formula	space group	experiment	theory	result
EuH3	#225	-	r2SCAN	E_form -0.41 eV atom⁻¹
cubic perovskite RbPaO3	-	-	r2SCAN	theoretical density 7.19 g cm⁻³; energy relative to the most stable decomposition products -161 meV atom⁻¹; E_coh 6.49 eV atom⁻¹
β-PtO2	#58	-	r2SCAN	shear modulus 99 GPa; modulus of elasticity 261 GPa
K2Ag4Cr3O12	#1	-	r2SCAN+U	net magnetization 0.00 Bohr magnetons per atom
Sc2MgNi2	#127	-	PBE	volume per atom 17.4 Å³/atom
Ca2Ni5O8	#71	-	PBE+U	maximum local moment m_max 1.69 μB; volume magnetization μ_0M 0.14 T; abs((N_↑ − N_↓)/(N_↑ + N_↓)) at E_F 98 %; energetic preference for ferromagnetism over the lowest-lying alternative ordering -49 meV per magnetic atom
Ni3V2O8	R-3m	Ni3V2O8 (Kagome staircase, commensurate antiferromagnetic state, Cmce): band gap = 2.35 eV (single crystal, 1.6 K, optical absorption)	r2SCAN+U	theoretical E_g (direct) 2.86 eV
CuAlSiSe4	#82	-	HSE06	theoretical bandgap 3.15 eV
LuSc3O6	#146	-	r2SCAN	shear modulus 85 GPa; modulus of elasticity 220 GPa
KLiMn2Si4O12	C2	KLiMn2Si4O12 (C2/m): volume = 11.74 Å³/atom (diffraction)	r2SCAN+U	volume per atom 11.9 Å³/atom
CaMgCu2As2	#166	-	r2SCAN	volume per atom 18.9 Å³/atom
WReF8	Cmmm	-	r2SCAN+U	net magnetization 0.00 Bohr magnetons per atom